Cd(IO3)2 (P212121): calculated and measured properties

Volume. Calculations give 15.77 Å³/atom with PBE+D3(BJ), 15.48 Å³/atom with SevenNet-0+D3(BJ) (machine-learned potential), 15.47 Å³/atom with r²SCAN+rVV10 and 15.63 Å³/atom with r²SCAN+D4. Experiment gives 15.86 Å³/atom (diffraction).

Highest zone-center phonon (calculated without LO-TO splitting). Calculations give 788 cm⁻¹ with r²SCAN+D4. Measurements give 813 cm⁻¹ (powder, 35 K, infrared absorbance).